First-principles data

Task: estimate the GGA-PBEsol result for MgPb (space group R-3m) (same cell size and shape as InPb) (remark: doubtful).
Answer: mean Fermi velocity ⟨vF⟩ 11.17 10⁵ m/s

Q: What does r²SCAN give for ordered Al0.75In0.25 (space group Pm-3m) ((111) in-plane biaxial strain of +1.5%) (remark: doubtful)?
A: The mean Fermi velocity ⟨vF⟩ is 12.90 10⁵ m/s and the E_strain is 1.802 meV per atom.

Q: What does r²SCAN give for BaPtSb (space group P-6m2) (remark: doubtful)?
A: The mean Fermi velocity ⟨vF⟩ is 4.695 10⁵ m/s.

Task: estimate the GGA-PBEsol result for CdAl (space group R-3m) (remark: doubtful).
Answer: mean Fermi velocity ⟨vF⟩ 13.38 10⁵ m/s

Task: estimate the LAK result for Heusler Co2FeIn (space group Fm-3m).
Answer: mean Fermi velocity ⟨vF⟩ 3.867 10⁵ m/s and largest on-site spin moment 3.070 μ_B

Task: estimate the r²SCAN result for half-Heusler NbCoSb ((001) in-plane biaxial strain of +2.4%).
Answer: mean Fermi velocity ⟨vF⟩ 2.123 10⁵ m/s, E_strain 18.08 meV per atom and average of the two in-plane principal stresses (tension taken as positive) 6.711 GPa

Task: estimate the GGA-PBE result for CuF (space group F-43m).
Answer: mean Fermi velocity ⟨vF⟩ 1.125 10⁵ m/s

Task: estimate the GGA-PBEsol result for SnAg2Cu (space group Fm-3m) (external pressure of 12 GPa) (remark: doubtful).
Answer: mean Fermi velocity ⟨vF⟩ 12.02 10⁵ m/s

Task: estimate the GGA-PBE result for rock-salt AgF (space group Fm-3m).
Answer: mean Fermi velocity ⟨vF⟩ 2.006 10⁵ m/s

Q: What does r2SCAN+rVV10 give for tantalum nitride (space group P63mc) (remark: doubtful)?
A: The mean Fermi velocity ⟨vF⟩ is 2.503 10⁵ m/s.

Task: estimate the DFT-LDA result for L11 PtCu (space group R-3m).
Answer: mean Fermi velocity ⟨vF⟩ 7.938 10⁵ m/s and total energy with respect to the Amm2 structure -270.4 meV per atom

Q: What does PBE+D3(BJ) give for 1T-PtSe2 (space group P-3m1) (remark: doubtful)?
A: The mean Fermi velocity ⟨vF⟩ is 4.732 10⁵ m/s.

Task: estimate the GGA-PBE result for WC-type vanadium nitride.
Answer: mean Fermi velocity ⟨vF⟩ 2.536 10⁵ m/s

Task: estimate the GGA-PBE result for Au (space group Im-3m).
Answer: mean Fermi velocity ⟨vF⟩ 13.75 10⁵ m/s, C11 131.7 GPa, C12 141.2 GPa and C44 55.19 GPa

Task: estimate the GGA-PBE result for Ni3Si (space group Pm-3m) (+3.6% biaxial strain in the (111) plane).
Answer: mean Fermi velocity ⟨vF⟩ 1.647 10⁵ m/s, E_strain 37.14 meV per atom and average of the two in-plane principal stresses (tension taken as positive) 13.87 GPa

Task: estimate the r²SCAN result for MoAl (space group Cmmm) (uniaxial ε_[100] = +4.5%, ε⊥ = 0) (remark: doubtful).
Answer: mean Fermi velocity ⟨vF⟩ 6.069 10⁵ m/s and E_strain 25.82 meV per atom

Task: estimate the GGA-PBEsol result for FeCoPdNi (space group Pmmm) (remark: doubtful).
Answer: mean Fermi velocity ⟨vF⟩ 3.554 10⁵ m/s

Q: What does GGA-PBE give for GaAl (space group R-3m) (+3% biaxial strain in the (10-10) plane) (remark: doubtful)?
A: The mean Fermi velocity ⟨vF⟩ is 14.40 10⁵ m/s and the E_strain is -1.535 meV per atom.

Task: estimate the r²SCAN result for InGaNSb (space group P3m1) ((0001) in-plane biaxial strain of -0.5%) (remark: doubtful).
Answer: mean Fermi velocity ⟨vF⟩ 4.512 10⁵ m/s

Task: estimate the GGA-PBEsol result for CaIn (space group Pm-3m).
Answer: mean Fermi velocity ⟨vF⟩ 8.669 10⁵ m/s, G_Hill 22.98 GPa, Hill Young's modulus EH 57.45 GPa, C11 51.35 GPa, C12 31.74 GPa and C44 40.17 GPa

Q: What does rVV10 give for Cu3Au-type Ni3Pt (remark: doubtful)?
A: The mean Fermi velocity ⟨vF⟩ is 2.283 10⁵ m/s.

Task: estimate the GGA-PBEsol result for FeRhAl2 (space group Fm-3m) (same cell size and shape as LiRhAl2).
Answer: mean Fermi velocity ⟨vF⟩ 3.621 10⁵ m/s, G_Hill 91.66 GPa, Hill Young's modulus EH 225.6 GPa, C11 248.8 GPa, C12 84.96 GPa and C44 98.79 GPa

Q: What does RPBE give for ordered NiSe0.5S0.5 (space group P-6m2)?
A: The mean Fermi velocity ⟨vF⟩ is 3.577 10⁵ m/s.

Task: estimate the PBEsol+SOC result for manganese telluride (space group P63/mmc).
Answer: mean Fermi velocity ⟨vF⟩ 2.955 10⁵ m/s and largest on-site spin moment 3.700 μ_B
Measurements on it find an ordered moment of 4.62 μB (for Mn, at 2 K, by neutron diffraction, on a single crystal).

Q: What does GGA-PBE give for body-centered cubic silver?
A: The mean Fermi velocity ⟨vF⟩ is 13.65 10⁵ m/s.

Q: What does GGA-PBE give for As (space group Pm-3m)?
A: The mean Fermi velocity ⟨vF⟩ is 16.60 10⁵ m/s.

Q: What does GGA-PBEsol give for CuAsTe2 (space group R-3m) (remark: doubtful)?
A: The mean Fermi velocity ⟨vF⟩ is 8.523 10⁵ m/s.

Task: estimate the SCAN result for L12 YIn3 (remark: doubtful).
Answer: mean Fermi velocity ⟨vF⟩ 7.032 10⁵ m/s

Task: estimate the GGA-PBEsol result for L12 TiPt3 (space group Pm-3m).
Answer: mean Fermi velocity ⟨vF⟩ 2.774 10⁵ m/s, direction-averaged ωp 2.610 eV and directionally averaged resistivity–mean free path product 32.49 10⁻¹⁶ Ω m²

Q: What does DFT-LDA give for SrSiP2 (space group P3m1)?
A: The mean Fermi velocity ⟨vF⟩ is 2.050 10⁵ m/s.

Task: estimate the rSCAN result for Ba2C (space group R-3m).
Answer: mean Fermi velocity ⟨vF⟩ 1.593 10⁵ m/s

Q: What does GGA-PBE give for Mo3Ni (space group Pm-3m) (same cell size and shape as Fe3Ni)?
A: The mean Fermi velocity ⟨vF⟩ is 7.828 10⁵ m/s and the largest on-site spin moment is 0.000 μ_B.